Computed values

| Crystal | Space group | Case | Functional | Remark | Result | measured |
|---|---|---|---|---|---|---|
| ZnInPO | #26 | -0.75% uniaxial strain along [100] | DFT-HSE06 | doubtful | calculated E_gap 0.38 eV | - |
| Hf4Mo3 | #166 | on the lattice of Nb4Mo3 | SevenNet-0 (machine-learned potential) | - | C44 12.76 GPa; Poisson's ratio (Voigt–Reuss–Hill average) 0.475; longitudinal wave speed cL in a polycrystal 3.980 km/s; speed of sound (shear waves, polycrystal) 0.865 km/s; Debye temperature derived from elastic moduli 114.1 K | - |
| Tl2CuNiCl6 | #164 | - | WC | - | electronic density of states near the Fermi level (within about 0.2 eV) 0.416 states/eV per atom; spin polarization P close to the Fermi level 90.02 %; largest single-site spin moment (m_max) 1.339 μB | - |
| Mg3Al | I4/mmm | - | DFT-r2SCAN | - | formation energy from the elements 0.02 eV per atom | - |
| SrLaAgSe3 | #12 | - | DFT-PBEsol | - | direction-averaged hole mass mh (harmonic mean) 0.325 m_e | - |
| Nb4RhCu | #65 | - | DFT-r2SCAN | - | electronic density of states near the Fermi level (within about 0.2 eV) 0.969 states/eV per atom | - |
| BaAgP | #194 | - | optPBE-vdW | - | formation energy from the elements -0.82 eV per atom | - |
| Pb4HgTe5 | #12 | - | MACE-MPA-0 (machine-learned potential) | without LO-TO splitting | highest optical phonon frequency at Γ 103 cm^-1 | - |
| MnAl2TiO6 | R3 | -1% biaxial strain in the (0001) plane | DFT-r2SCAN | not the ground state | average volume per atom 9.4 Å3/atom | - |
| Ni3Au2AgSn2 | Amm2 | - | PET-OMat-S (machine-learned potential) | without LO-TO splitting | highest optical phonon frequency at Γ 207 cm^-1 | - |
| BaSr2Co3O6 | #5 | - | r2SCAN+rVV10 | - | largest single-site spin moment (m_max) 2.447 μB | - |
| K2TaSBr5 | #107 | - | EV93 | doubtful | direction-averaged hole mass mh (harmonic mean) 1.448 m_e | - |
| Hf2NbS3Te3 | #156 | -2% biaxial strain in the (0001) plane | rev-vdW-DF2 | - | electronic density of states near the Fermi level (within about 0.2 eV) 0.535 states/eV per atom; average in-plane stress (σxx + σyy)/2 (tensile > 0) -2.528 GPa | - |
| TlGaSSe | #186 | +2.4% uniaxial strain along [11-20] | PET-OMat-S+D3(BJ) (machine-learned potential) | - | strain-induced change in total energy 2.423 meV per atom; uniaxial stress σ (positive in tension) 1.242 GPa | - |
| cubic PbVO3 | Pm-3m | - | DFT-PBEsol | doubtful: the k-mesh, or the interpolation on it, may be too coarse | magnetic moment per atom 0.07 μB per atom | - |
| CuGeAsSe | #160 | - | DFT-PBEsol | - | formation energy from the elements -0.13 eV per atom | - |
| ZrAl2N | #65 | on the lattice of ZrTi2N | DFT-PBEsol | - | electronic density of states near the Fermi level (within about 0.2 eV) 0.547 states/eV per atom; average band velocity magnitude at EF 4.678 10⁵ m/s | - |
| LuCu5 | F-43m | - | DFT-PBEsol | - | minimum optical phonon frequency ω_min at the Γ point (imaginary modes negative) 105.3 cm^-1 | - |
| CrAg3Te4 | Imm2 | - | DFT-r2SCAN | - | average volume per atom 29.5 Å3/atom | - |
| LaGa2 | #227 | - | r2SCAN+rVV10 | - | average volume per atom 21.3 Å3/atom | LaGa2 (P6/mmm): volume 23.71 Å³/atom (diffraction) |
| Pt3Ni4Ge4 | #156 | +1.6% uniaxial strain along [0001] | DFT-r2SCAN | - | calculated E_gap 0.00 eV | - |
| Nb4MnRu | #59 | - | DFT-PBEsol | - | formation energy from the elements -0.13 eV per atom | - |
| TiFe4Al8 | #139 | at 5 GPa | PBEsol+DMFT | - | max. long-lived d moment (PM state) 0.851 μB; instantaneous d-shell moment (maximum over sites) 1.833 μB; mass enhancement m*/m 2.319 | - |
| SrLaRu2Ge2 | #99 | +6.75% shear strain between [100] and [001] | DFT-r2SCAN | - | avg. NN distance rNN 2.681 Å; min. Ru–1NN distance 2.484 Å; maximum distance from Ru to its first-shell neighbors 2.521 Å | - |
| HfRhSn | #62 | - | DFT-HSE06 | - | electronic density of states near the Fermi level (within about 0.4 eV) 0.450 states/eV per atom | - |
| GeS | #216 | - | r2SCAN+rVV10 | - | formation energy from the elements 0.14 eV per atom | GeS (orthorhombic, Pnma): formation enthalpy -0.358 eV/atom |
| FeSi-type CrGe | - | - | DFT (LDA) | - | magnetic moment per atom 0.41 μB per atom | - |
| Re3P | #82 | - | DFT-r2SCAN | without LO-TO splitting | highest optical phonon frequency at Γ 448 cm^-1 | - |
| Ba3Ga2O6 | I4/mmm | at 5 GPa | SCAN | - | electron effective mass 0.40 m_e | - |
| Sb6TeO12 | #148 | - | DFT-PBEsol | - | K0 32 GPa | - |
| AgCuZnSiSe4 | #82 | - | DFT-HSE06 | - | average volume per atom 22.9 Å3/atom | - |
| AuAlF5 | P4/n | - | HSE06+D3(BJ) | - | formation energy from the elements -2.24 eV per atom | - |